According to DFT-PBEsol, dicalcium manganate(010) (Pbam, no. 55) (slab thickness = 4.6 Å) has a largest spin moment on one atom of 2.554 μB.
According to DFT (r2SCAN), Ca3ScNBiSb (C2/c, no. 15) has a formation energy of -1.32 eV/atom.
According to DFT (r2SCAN), a neutral C vacancy in Ge4SiC (I-4m2) (30-atom cell, from the pure elements) has a formation energy of -0.60 eV.
According to DFT (r2SCAN), Al substituting for C (site 1 of 2) in SrZnC2N4 (P21/m) (1 in 8) has a lattice constant a of 3.578 Å, a lattice constant b of 6.376 Å, a lattice constant c of 10.44 Å, a mean distance from the doped site to its 2 nearest neighbours of 1.713 Å and a change in volume per atom of 2.365 %.
In the lab, CrInO3 (Pnma) shows an ordered moment of 2.5 μB (for Cr, 1.5 K, neutron powder diffraction). At the HISS level, CrInO3 (Pnma, no. 62) (remark: not the ground state) shows a largest spin moment on one atom of 2.615 μB.
At the DFT-PBEsol level, In2CuAu6 (P42/mnm, no. 136) shows a bulk modulus of 140 GPa.
At the DFT (r2SCAN) level, Pd3CoFe2(110) (P4/mmm, no. 123) (slab thickness = 7.5 Å) shows a work function of 4.55 eV.
At the HSE03 level, a (11-20) thin film of NiPd (t ≈ 8 Å, outermost Pd atoms replaced with Pt) shows a density of states within about 0.2 eV of the Fermi level of 0.284 states/eV per atom, a spin polarisation near the Fermi level of -28.58 % and a largest spin moment on one atom of 1.294 μB.
According to DFT (r2SCAN), a Se atom occupying a Sb lattice site (SeSb) in In5NAs3Sb (R3m, no. 160) (1 out of 4) has a lattice constant a of 4.220 Å, a lattice constant c of 52.19 Å, a mean distance from the doped site to its 4 nearest neighbours of 2.736 Å and a change in volume per atom of -0.514 %.
According to DFT-PBEsol, a vanadium atom occupying a Mn lattice site in Cu2NiMn (I4/mmm, no. 139) (1 out of 9) has a substitution energy of 0.06 eV.
At the r2SCAN+SOC level, the (11-20) surface of SrMg2Rh (R3m) (11.5 Å film) shows a density of states within about 0.2 eV of the Fermi level of 0.521 states/eV per atom.
According to GLLB-SC, ZrTeS4 (C2/m, no. 12) has a calculated smallest direct gap of 1.781 eV.
At the hybrid DFT (HSE06) level, Pb2Tl2Se3 (P-1, no. 2) shows a calculated widest gap near the Fermi level of 0.575 eV and a calculated gap between filled and empty levels of 0.575 eV.
At the r2SCAN+SOC level, the (010) surface of VAu (P21/m) (5.5 Å film) shows a work function of 4.29 eV.
At the rev-vdW-DF2 level, the (100) surface of SrZn2Sn2 (P21/m) (4.7 Å film) (remark: doubtful: it includes the strain energy of another functional's geometry) shows a surface energy of 0.64 J/m2.
Experiment gives ScF3 (Pm-3m) a volume of 16.15 Å³/atom (300 K, diffraction). At the DFT (LDA) level, cubic scandium fluoride shows a volume of 15.6 Å³/atom.
At the optB86b-vdW level, tin monosulfide(001) (P4/nmm, no. 129) (slab thickness = 11.5 Å) (remark: doubtful: it includes the strain energy of another functional's geometry) shows a surface energy of 0.26 J/m2.
At the DFT (LDA) level, Ge3SSeTe(010) (Cm, no. 8) (slab thickness = 9.9 Å) shows an electron affinity of 4.39 eV.
According to DFT (LDA), Ni3Pd(010) (C2/m, no. 12) (slab thickness = 5.2 Å) has a calculated band gap of 0.00 eV.
According to DFT-PBEsol, LuSF(11-20) (R-3m, no. 166) (slab thickness = 5.8 Å) has an electron affinity of 2.85 eV.
According to AM05, a Cd atom occupying a Cu lattice site (CdCu) (next to 6 Hf and 3 Zn) in ZnCuHf (P31m, no. 157) (1 out of 9) (remark: doubtful: it includes the strain energy of another functional's geometry) has a substitution energy of 1.02 eV.
According to DFT-PBEsol, AlCuIrHf (F-43m, no. 216) (remark: without LO-TO splitting) has a highest zone-center phonon of 261 cm-1.
According to rev-vdW-DF2, Sr2Pt2Sn (C2/c) has a density of states within about 0.2 eV of the Fermi level of 0.523 states/eV per atom.
At the HISS level, a (001) film of MgCu4P2 (about 9 Å thick (on the ordered crystal's own axes), with Cd for the outermost Mg) shows a work function of 5.12 eV.
According to hybrid DFT (HSE06), Co3MoW2(110) (Pmm2, no. 25) (slab thickness = 8.5 Å) has a work function of 4.95 eV.
At the DFT (r2SCAN) level, CaLi2Ge(110) (Fm-3m, no. 225) (slab thickness = 11.6 Å) shows a mean distance to the nearest neighbour of 2.716 Å, a distance between the film's outermost nuclei of 10.87 Å and a shortest distance between two atoms of 2.493 Å.
At the HSE12 level, Al5PAsSb3(11-20) (R3m, no. 160) (slab thickness = 4.2 Å) shows a calculated smallest direct gap of 2.690 eV.
At the PET-OMat-S (machine-learned potential) level, InAg2Mg(110) (Fm-3m, no. 225) (slab thickness = 9.4 Å) shows a surface energy of 0.61 J/m2.
According to DFT (r2SCAN), neutral antisite Ga on the In sublattice (GaIn) (site 3 of 3) in GaIn5Sb6 (P2, no. 3) (cell size N_atoms = 24) has a mean outward shift of the defect site's first shell of neighbours of -0.119 Å and a largest shift of a host atom of 0.122 Å.
According to DFT (r2SCAN), BiAu4Pd4(100) (I4/mmm, no. 139) (slab thickness = 8.7 Å) has a work function of 4.67 eV.
According to DFT (r2SCAN), neutral antisite Co on the Y sublattice (CoY) (next to 8 Ni) in Ni2CoY3 (P4/mmm, no. 123) (24-atom supercell, referenced to the pure elements) (remark: doubtful: it includes the strain energy of another functional's geometry) has a formation energy of 1.62 eV.
According to DFT (r2SCAN), a Mn atom occupying a W lattice site (MnW) (next to 8 W) in Mo2W3Nb (P4/mmm, no. 123) (1 out of 12) has a substitution energy of 0.74 eV.